DFT results

Formula, Space group, Case, lab value, Functional, Remark, Result
MgEu2CdP3, #12, -, -, PBE+U, -, atomic volume 23.9 Å^3/atom
ordered In0.2Ga0.8As, #119, -, -, revPBE+D3(BJ), doubtful: the gap is so narrow that the bands may be inverted, m_h* (harmonic average over directions) 0.049 m_e
CdPtH6, #148, under 6 GPa, -, GW (G0W0 from PBEsol), -, calculated band gap 2.33 eV
K2SeBr6, #225, uniaxial [110] strain of -0.5%, -, LDA, doubtful, conduction-band effective mass 0.26 m_e
α-Si3N4, -, -, "optical gap 5.6 eV (powder, diffuse reflectance edge)", RPBE+D3, -, calculated band gap 4.74 eV
HfZrO4, R-3m, -, -, PBE, doubtful: it includes the strain energy of another functional's geometry, heat of formation -3.45 eV/atom
Mg2WB6, #191, -1% (0001) biaxial strain, -, PBEsol, -, DOS within ~0.2 eV of E_F 0.242 states/eV per atom; mean in-plane stress σ_∥ (positive = tensile) -6.615 GPa
CuFeMnO4, #63, -, -, PBE+U, -, max. atomic spin moment m_s 4.150 Bohr magnetons
TaTi2C3, #71, under +6.75% shear between [001] and [100], -, MACE-MPA-0 (machine-learned potential), -, elastic strain energy 38.44 meV/atom; stress in shear 17.57 GPa
IrMn, #12, -0.75% (001) biaxial strain, unstrained IrMn (P4/mmm): volume 13.53 Å³/atom (diffraction), PBEsol, -, atomic volume 12.9 Å^3/atom
RbMnW2O8, C2/c, -, -, PBE+U, -, unit-cell edge length a 10.24 Å; b-axis length 5.505 Å; c 16.47 Å; lattice angle β of the conventional cell 93.60 °
TiSiC2, #186, constrained to the HfSiC2 lattice, -, PBEsol, -, calculated minimum vertical band gap 1.193 eV
Sr2AlTaO6, C2/m, +3% uniaxial strain along [010], -, PET-OMat-S (machine-learned potential), -, atomic volume 12.3 Å^3/atom
ordered Si0.5Ge0.5, #166, "ε_biax = +3% in the (10-10) plane, all other strains zero", "Si0.5Ge0.5 (alloy, amorphous): optical gap 1.43 eV (film, hydrogenated a-Si,Ge:H, about 50 at.% Ge, magnetron sputtered, Tauc plot)", LDA, doubtful: the gap is so narrow that the bands may be crossed or inverted, calculated band gap 0.10 eV
ordered CaHf0.5Zr0.5O3, #225, -, -, MACE-MPA-0 (machine-learned potential), without LO-TO splitting, highest optical phonon frequency at Γ 863 cm⁻¹
Ca3Al2N4, #15, -, -, PBE, -, minimum first-shell distance around Al 1.906 Å; distance from aluminum to the furthest atom in its first coordination sphere 1.981 Å